{"formula": "AuCu3Sn4", "sg": "P-3m1", "xc": "DFT-PBEsol", "lattice constant a [Å]": 4.174, "lattice constant c [Å]": 10.23}
{"formula": "Al3GaO6", "sg": "R3", "case": "Si substituting for Ga, 1 in 4", "xc": "PBEsol+D3(BJ)", "remark": "doubtful: it includes the strain energy of another functional's geometry", "substitution energy [eV]": 1.46}
{"formula": "InGaAlAs3", "sg": "P3m1, #156", "case": "neutral point defect As_Ga, 24-atom simulation cell", "xc": "RPBE", "remark": "doubtful", "net spin moment of the cell [μB]": 0.213, "largest spin moment on one atom [μB]": 0.017}
{"formula": "SnSi7", "sg": "P3m1", "case": "In substituting for Si (site 1 of 7), 1 in 28", "xc": "rSCAN", "density of states within about 0.4 eV of the Fermi level [states/eV per atom]": 0.108}
{"formula": "H4CdZnO4", "sg": "P2/m, #10", "xc": "r2SCAN+D3(BJ)", "energy of formation [eV per atom]": -1.22}
{"formula": "Sb8TeSe4S7", "sg": "Pm, #6", "xc": "PBE+D3(BJ)", "volume [Å³ per atom]": 25.2}
{"formula": "B1 AlN", "xc": "DFT-PBE", "lattice constant a [Å]": 4.069, "density [g/cm³]": 4.041, "mean distance to the nearest neighbour [Å]": 2.035, "mean distance from Al to its 6 nearest neighbours [Å]": 2.035, "lab value": "a = 4.045 Å (powder); AlN (2H, P63mc): density = 3.26 g/cm³"}
{"formula": "BaSi2", "sg": "Pnma", "case": "Ga substituting for Si (site 3 of 3), 1 in 16", "xc": "DFT-PBEsol", "substitution energy [eV]": 0.50}
{"formula": "InCu3O2", "sg": "P2, #3", "xc": "DFT-PBE", "lattice constant a [Å]": 4.650, "lattice constant b [Å]": 4.396, "lattice constant c [Å]": 9.686, "density [g/cm³]": 5.778, "mean distance to the nearest neighbour [Å]": 1.942, "β of the conventional cell [°]": 101.6}
{"formula": "Zr3CN2", "sg": "Immm", "case": "(010) surface, 4.6 Å film", "xc": "optB88-vdW", "work function [eV]": 2.46}
{"formula": "Ag4SO", "sg": "P-43m, #215", "xc": "DFT-HSE06", "calculated band gap [eV]": 1.86}
{"formula": "ordered Sn0.5Si0.5C", "sg": "P-4m2, #115", "xc": "MACE-MPA-0 (machine-learned potential)", "volume [Å³ per atom]": 13.3}